First-principles data

Formula & Space group & Theory & Average volume per atom [A^3/atom] & expt. \\
\hline
Sc$_{2}$Zr$_{2}$N$_{3}$ & C2/m & r2SCAN meta-GGA & 13.5 & - \\
Rb$_{2}$W(O$_{2}$)$_{4}$ & R-3c & r2SCANh & 16.4 & - \\
Pt5HgP & P4/mmm & DFT (PBEsol) & 15.6 & - \\
Sc5Zr3N8 & R-3m & r2SCAN meta-GGA & 11.6 & - \\
Hf$_{4}$C$_{3}$N & Pm-3m & r2SCAN meta-GGA & 12.2 & - \\
La$_{3}$GdO & Pm-3m & r2SCAN meta-GGA & 28.1 & - \\
MgNiAl$_{3}$ & P4/mmm & r2SCAN meta-GGA & 15.2 & - \\
luzonite-type In$_{0.25}$Ga$_{0.75}$P & - & r2SCAN+rVV10 & 21.4 & - \\
Li$_{3}$Cu$_{2}$Zn$_{4}$ & P-3m1 & r2SCAN meta-GGA & 13.0 & - \\
YAuSi & P63/mmc & r2SCAN meta-GGA & 20.7 & YAuSi (P63mc): volume = 20.03 Å³/atom (diffraction) \\
RbTlO$_{2}$ & R-3m & r2SCAN meta-GGA & 16.8 & - \\
Nb2Co3Si & P63/mmc & r2SCAN meta-GGA & 12.6 & - \\
ordered Ga$_{0.5}$Al$_{0.5}$N & Pmc2$_{1}$ & r2SCAN meta-GGA & 10.9 & - \\
Mg3ZnO4 & Cm & HSE06 hybrid DFT & 11.8 & - \\
Cd$_{3}$MnTe$_{4}$ & Pmm2 & r2SCAN meta-GGA & 34.4 & - \\
Sc$_{6}$CoRu$_{5}$ & Immm & r2SCAN meta-GGA & 16.2 & - \\
SnLaSbO₆ & P312 & HSE06 hybrid DFT & 14.2 & - \\
AgGe3Te4 & Pm & r2SCAN+rVV10 & 25.7 & - \\
ordered Mg$_{0.8}$Cd$_{0.2}$Te & P3m1 & HSEsol & 33.3 & - \\
B20 CoGe & P213 & r2SCAN meta-GGA & 12.1 & - \\
Sc$_{3}$PtAl$_{3}$Si$_{2}$ & P-62m & r2SCAN meta-GGA & 17.1 & - \\
Sr$_{3}$In$_{2}$Ge & Cmcm & r2SCAN+rVV10 & 33.1 & - \\
NiV$_{2}$O$_{6}$ & P4$_{2}$/mnm & r2SCAN+U & 9.8 & NiV2O6 (P-1): volume = 10.88 Å³/atom (diffraction) \\
Li$_{4}$NiSi$_{2}$O$_{7}$ & Cc & r2SCAN+U & 10.0 & - \\
Ba5Sb3O & I4/mcm & r2SCAN meta-GGA & 37.6 & - \\
vacancy-ordered double perovskite Cs$_{2}$TcCl$_{6}$ & Fm-3m & r2SCAN+rVV10 & 29.1 & - \\
TiMnFe4 & F-43m & r2SCAN meta-GGA & 12.9 & - \\
HfMn$_{3}$Pd$_{12}$ & P4/mmm & r2SCAN meta-GGA & 15.1 & - \\
Ti$_{4}$CoBi$_{2}$ & I4/mcm & r2SCAN meta-GGA & 19.4 & - \\
SrPd4As2 & Cmmm & r2SCAN meta-GGA & 18.6 & - \\
NaPdF$_{3}$ & P-1 & HSE06 hybrid DFT & 14.4 & - \\
Sc4SiTe3 & P63/mmc & r2SCAN+rVV10 & 24.1 & - \\